First-principles data

PET-MAD-S 1.6 (machine-learned potential) predicts that a neutral silicon antisite on the carbon site (next to 1 Hf and 3 Si) in HfSi4C5 (I-4, #82) (40-atom supercell, referenced to the pure elements) has a ΔE_f of 4.10 eV.

DFT-PBE predicts that Al2InGa3AsN5 (P3, #143) has a harmonic mean of the directional hole effective masses of 0.696 m_e.

DFT-PBE predicts that a neutral In vacancy (site 4 of 4) in In4AlP5 (Cm) (30-atom cell, from the pure elements) (remark: doubtful: it includes the strain energy of another functional's geometry) has a ΔE_f of 3.92 eV.

DFT-HSE06 predicts that a (110) surface slab of AlSb (thickness ≈ 13 Å) has an electron affinity of 4.02 eV.

PET-OMat-S+D3(BJ) (machine-learned potential) predicts that a neutral missing tellurium atom (site 3 of 6) in ScSb3Te6 (Cm, #8) (30-atom supercell, referenced to the pure elements) has a ΔE_f of 2.78 eV.

PET-MAD-S 1.6 (machine-learned potential) gives ordered InP0.5Sb0.5 (R3m, #160) a frequency of the lowest Γ-point optical mode (negative values denote imaginary frequencies) of 44.50 cm^-1.

DFT-PBE predicts that NaLi7HfO6 (P1, #1) has a harmonic mean of the directional hole effective masses of 2.420 m_e and a mixing enthalpy with respect to R-3 Li8HfO6 and R-3 Na8HfO6 of 37.04 meV/atom.

Measurements on MoP2 (Cmc21) find a bulk modulus of 238 GPa (equation-of-state fit to compression data). PET-OMAD-S (machine-learned potential) predicts that MoP2 (C2/m, #12) has an incompressibility of 179 GPa.

DFT (LDA) predicts that ZnHgB4C2Si2 (Pm, #6) has a DOS near E_F (about ±0.4 eV) of 0.122 states/eV per atom.

rev-vdW-DF2 predicts that neutral interstitial sulfur in WMoSTe3 (P3m1, #156) (24-atom supercell, referenced to the pure elements) has a ΔE_f of 2.50 eV.

DFT-r2SCAN gives substitutional bismuth on the tin site (next to 2 C and 2 Ge) in SnSi2CGe2 (P1, #1) (on 1 of 6 sublattice sites) a DOS near E_F (about ±0.4 eV) of 0.112 states/eV per atom.

DFT-PBE predicts that the (1 1 1) surface plane of Cu3Au-type Pt3Ni (t_film = 4.5 Å) (remark: not the ground state) has a workfunction of 5.45 eV.

DFT-PBE predicts that ZrHf3O8 (C2/m) has an E_f of -3.51 eV/atom.

DFT (LDA) predicts that the (1 0 0) surface plane of Ca2CuO2Cl2 (I4/mmm, #139) (t_film = 7.6 Å) has a mean nearest-neighbour distance of 2.236 angstrom, a height difference between the highest and lowest nuclei in the film of 6.512 angstrom and a minimum atomic pair distance r_min of 1.879 angstrom.

r2SCAN+rVV10 gives Cd substituting for Ag in Cs2YAgF6 (Fm-3m) (1 in 4) a cell spin magnetic moment of 1 Bohr magnetons and a largest local magnetic moment (spin contribution) of 0.211 Bohr magnetons.

DFT-r2SCAN predicts that the (100) surface of YScInN3 (C2/m) (4.9 Å film) has a mean nearest-neighbour distance of 2.262 angstrom, a height difference between the highest and lowest nuclei in the film of 3.264 angstrom and a minimum atomic pair distance r_min of 2.152 angstrom.

DFT-PBEsol gives a neutral missing indium atom in Ba4Mg2In2Si3Ge (Fmm2, #42) (supercell size: 24 atoms) an avg. 1NN radial relaxation around the defect (+ outward, − inward) of 0.010 angstrom and a largest atomic shift in the host crystal of 0.236 angstrom.

In experiments on In0.5Ga0.5N (alloy, wurtzite, P63mc), the band gap is 1.75 eV (film, 295 K, optical absorption). DFT-HSE06 gives ordered In0.5Ga0.5N (P-4m2, #115) a calculated VBM–CBM gap of 1.42 eV.

PBE+D3(BJ) gives a two-dimensional (2D) nanosheet of BiSb3S6 (remark: doubtful) an electron affinity of 4.44 eV.

rVV10 predicts that substitutional bromine on the sulfur site in orthorhombic PdS2 (on 1 of 16 sublattice sites) has a DOS near E_F (about ±0.4 eV) of 0.256 states/eV per atom.

HSE06+D3(BJ)-ATM predicts that ordered GaTe0.75Se0.25 (P3m1, #156) has a calculated VBM–CBM gap of 0.89 eV.

PET-OMat-S (machine-learned potential) predicts that substitutional antimony on the zinc site (site 1 of 4) in CdZn4SSe4 (Cm, #8) (on 1 of 12 sublattice sites) has a substitution energy E_sub of 2.32 eV.

MACE-MPA-0 (machine-learned potential) predicts that RuFe2Ni (P4/mmm) (remark: without LO-TO splitting) has a highest optical phonon frequency at Γ of 208 cm^-1.

BLYP predicts that neutral oxygen in an interstitial position in β-Si3N4 (P63/m, #176) (N-rich limit, 28-atom supercell) (remark: doubtful: it includes the strain energy of another functional's geometry) has a ΔE_f of 1.80 eV.